Simulation summary

Fe5Ir intermetallic (Cmmm), (100) surface plane, 6.1 Å film by LDA => calculated bandgap energy 0.00 eV
Y2Rh5As2 (yttrium rhodium arsenide) (P4/mmm), Ag atom occupying a Rh lattice site (Ag_Rh) (14-fold site), 1 in 20 by r2SCAN => energy of substitution 0.14 eV
(111) vacancy-ordered double perovskite cesium hexabromostannate surface, 6.2 Å film by r²SCAN+D3(BJ) (remark: doubtful: it includes the strain energy of another functional's geometry) => E_surf 0.14 J/m^2
Sr2Cu3O5 (strontium copper oxide) (Cmmm), (100) surface plane, 3.9 Å film by PBEsol => work function Φ 4.38 eV
CsClF2 (Pnnm), (001) surface, 9.7 Å film by HSE06 => calculated bandgap energy 5.82 eV
Y3PdAg2 intermetallic (P4/mmm) by HSE06 => calculated bandgap energy 0.00 eV
magnesium orthosilicate (P-3m1), Hf atom occupying a Mg lattice site (Hf_Mg) (site 2 of 2), 1 in 12 by HSE06 => calculated widest band gap in the vicinity of the Fermi level 5.646 eV, calculated E_LUMO − E_HOMO 0.954 eV; vs lab value: undoped Mg2SiO4 (forsterite, Pnma): band gap 8.4 eV (single crystal)
SiSSe (Cmmm) by rVV10 => calculated widest band gap in the vicinity of the Fermi level 1.748 eV, calculated E_LUMO − E_HOMO 1.748 eV
Sr2N2Cl (C2/c) by r2SCAN => lattice parameter along the a axis 14.65 angstrom, b 4.104 angstrom, lattice parameter c 6.782 angstrom
TaGeSb, (100) film, about 7 Å thick (on the ordered crystal's own axes), with V for the outermost Ta by PBEsol+DMFT => calculated bandgap energy 0.00 eV
CsK2OsO4 (cesium potassium osmium oxide) (I-4m2), (100) surface plane, 16.0 Å film by r²SCAN+rVV10 => highest spin magnetic moment among all atomic sites 0.493 μB
GaAlSe3 (gallium aluminum selenide) (Cmc2_1), nanosheet, 3 layers by LDA => conduction band minimum below the vacuum level 4.40 eV
Ni2PTe2 (P6_3/mmc), nanosheet, 3 layers by OFR2 => average DOS within approximately ±0.2 eV of the Fermi level 0.540 states/eV per atom
M-terbium tantalate by HISS => calculated bandgap energy 5.84 eV; vs lab value: band gap 4.0 eV (optical transmittance)
CaTaPd6 intermetallic (P4/mmm), Cu atom occupying a Pd lattice site (Cu_Pd) (next to 4 Ca and 8 Pd), 1 in 24 by r2SCAN => lattice parameter along the a axis 4.002 angstrom, lattice parameter c 7.982 angstrom, average distance from the dopant site to its 12 nearest neighbors 2.891 angstrom, volume change per atom -0.585 %
Fr4OCl2, film, in (100) orientation,, about 14 Å thick (on the ordered crystal's own axes), with Rb for the outermost Fr by PBEsol => conduction band minimum below the vacuum level 1.78 eV
MoPtPd intermetallic (Imm2), (010) surface plane, 9.8 Å film by HSE06 => work function Φ 4.68 eV
fcc cobalt, Sc at a substitutional site (Sc_Co), 1 in 27 by PBEsol => energy of substitution 0.00 eV
silicon diarsenide, nanosheet by vdW-DF3-opt1 => ionization potential (IP) 5.50 eV
KNa2P (potassium sodium phosphide) (Pmmn), (100) surface plane, 14.7 Å film by r²SCAN+rVV10 => E_surf 0.57 J/m^2
Fe3Co4NiB4 (iron cobalt nickel boride) (Cmm2), Zn atom occupying a Fe lattice site (Zn_Fe) (next to 4 B, 8 Co, 1 Fe and 2 Ni), 1 in 9 by r²SCAN+rVV10 => average DOS within approximately ±0.4 eV of the Fermi level 0.548 states/eV per atom, spin polarisation near the Fermi level -53.70 %, total spin magnetic moment of the cell 34.92 μB, highest spin magnetic moment among all atomic sites 2.625 μB
CoAl12 intermetallic (Im-3), (001) surface plane, 7.4 Å film by LDA => calculated bandgap energy 0.00 eV
InGa2As3 (indium gallium arsenide) (C2), (100) surface plane, 12.3 Å film by PBEsol => conduction band minimum below the vacuum level 4.10 eV
HfZr2NbS8 (hafnium zirconium niobium sulfide) (C2/m), nanosheet, 1 layer by r²SCAN+D3(BJ) => work function Φ 5.51 eV